DFT results

wurtzite aluminum arsenide, lattice parameters set to GaAs values / DFT (PBEsol) (remark: without LO-TO splitting) / maximum zone-center phonon frequency (no LO-TO splitting) 361 cm-1; vs experiment: unstrained AlAs (zinc blende, F-43m): highest zone-centre phonon 363 cm⁻¹ (Raman)
tetragonal LaGeAs (space group I-4m2, tetragonal) / MACE-MPA-0 (machine-learned potential) (remark: without LO-TO splitting) / maximum zone-center phonon frequency (no LO-TO splitting) 162 cm-1
rhombohedral InGa$_2$AlS$_6$ (space group R3, rhombohedral) / MACE-MPA-0 (machine-learned potential) (remark: without LO-TO splitting) / maximum zone-center phonon frequency (no LO-TO splitting) 336 cm-1
tetragonal Nb$_2$RuCo (space group P4/mmm, tetragonal) / DFT (PBEsol) (remark: not the ground state; without LO-TO splitting) / maximum zone-center phonon frequency (no LO-TO splitting) 218 cm-1
hexagonal WSTe (space group P-6m2, hexagonal), +2.4% biaxial strain in (0001), no Poisson relaxation / PBE+D3(BJ) (remark: without LO-TO splitting) / maximum zone-center phonon frequency (no LO-TO splitting) 388 cm-1
rock-salt zirconium nitride / r2SCAN meta-GGA (remark: without LO-TO splitting) / maximum zone-center phonon frequency (no LO-TO splitting) 488 cm-1
trigonal InGaPAs (space group P3m1, trigonal), -2.4% biaxial strain in (0001), no Poisson relaxation / DFT (PBEsol) (remark: without LO-TO splitting) / maximum zone-center phonon frequency (no LO-TO splitting) 332 cm-1
merenskyite (palladium ditelluride), under an applied pressure of 3 GPa / MACE-MPA-0 (machine-learned potential) (remark: without LO-TO splitting) / maximum zone-center phonon frequency (no LO-TO splitting) 162 cm-1
AlB2-type titanium diboride, -3% equibiaxial strain in (11-20) / DFT (PBEsol) (remark: without LO-TO splitting) / maximum zone-center phonon frequency (no LO-TO splitting) 980 cm-1
tetragonal Pb$_2$AlTaO$_6$ (space group P4/mmm, tetragonal) / SevenNet-l3i5+D3(BJ) (machine-learned potential) (remark: without LO-TO splitting) / maximum zone-center phonon frequency (no LO-TO splitting) 725 cm-1
wurtzite gallium nitride, -0.75% equibiaxial strain in (0001) / PET-OMat-S (machine-learned potential) (remark: without LO-TO splitting) / maximum zone-center phonon frequency (no LO-TO splitting) 670 cm-1; vs experiment: unstrained GaN (P63mc): highest zone-centre phonon 692 cm⁻¹ (300 K, inelastic x-ray scattering)
trigonal Ga$_3$PAsSb (space group P3m1, trigonal) / DFT-LDA (remark: without LO-TO splitting) / maximum zone-center phonon frequency (no LO-TO splitting) 346 cm-1
orthorhombic Sn$_3$Ge$_3$Pb$_4$ (space group Imm2, orthorhombic) / PET-OMat-S (machine-learned potential) (remark: without LO-TO splitting) / maximum zone-center phonon frequency (no LO-TO splitting) 203 cm-1
wurtzite InSb (space group P63mc) / PBE+D3 (remark: without LO-TO splitting) / maximum zone-center phonon frequency (no LO-TO splitting) 174 cm-1; vs experiment: InSb (F-43m): highest zone-centre phonon 184.8 cm⁻¹
K5AgTe3 (space group P-62m) / SevenNet-l3i5 (machine-learned potential) (remark: without LO-TO splitting) / maximum zone-center phonon frequency (no LO-TO splitting) 131 cm-1
BAlSb2 (space group P-4m2), +2.4% uniaxial strain along [110], other dimensions held / DFT (PBE) (remark: without LO-TO splitting) / maximum zone-center phonon frequency (no LO-TO splitting) 493 cm-1
orthorhombic TeMoO$_6$ (space group Cmcm, orthorhombic) / PET-MAD-S 1.6 (machine-learned potential) (remark: without LO-TO splitting) / maximum zone-center phonon frequency (no LO-TO splitting) 1008 cm-1
B2 osmium monosilicide / DFT (PBEsol) (remark: without LO-TO splitting) / maximum zone-center phonon frequency (no LO-TO splitting) 248 cm-1
WC-type tantalum arsenide / DFT (PBE) (remark: without LO-TO splitting) / maximum zone-center phonon frequency (no LO-TO splitting) 243 cm-1; vs experiment: TaAs (I41md): highest zone-centre phonon 261 cm⁻¹ (at room temperature, by polarised Raman scattering, on a single crystal)
rhombohedral SnGeSeTe (space group R3m, rhombohedral), under uniaxial strain of +3% in the [0001] direction, other dimensions fixed / DFT (PBE) (remark: without LO-TO splitting) / maximum zone-center phonon frequency (no LO-TO splitting) 168 cm-1
trigonal SnGe$_3$ (space group P-3m1, trigonal) / DFT (PBEsol) (remark: without LO-TO splitting) / maximum zone-center phonon frequency (no LO-TO splitting) 270 cm-1
orthorhombic Ta$_5$MoC$_6$ (space group Cmmm, orthorhombic) / MACE-MPA-0 (machine-learned potential) (remark: without LO-TO splitting) / maximum zone-center phonon frequency (no LO-TO splitting) 605 cm-1
tetragonal Be$_2$RuPt (space group P4/mmm, tetragonal), under an applied pressure of 2 GPa / r2SCAN+rVV10 (remark: without LO-TO splitting) / maximum zone-center phonon frequency (no LO-TO splitting) 509 cm-1
tetragonal BaHfZn$_2$ (space group P4/mmm, tetragonal), under uniaxial strain of +2% in the [110] direction, other dimensions fixed / DFT (PBEsol) (remark: without LO-TO splitting) / maximum zone-center phonon frequency (no LO-TO splitting) 151 cm-1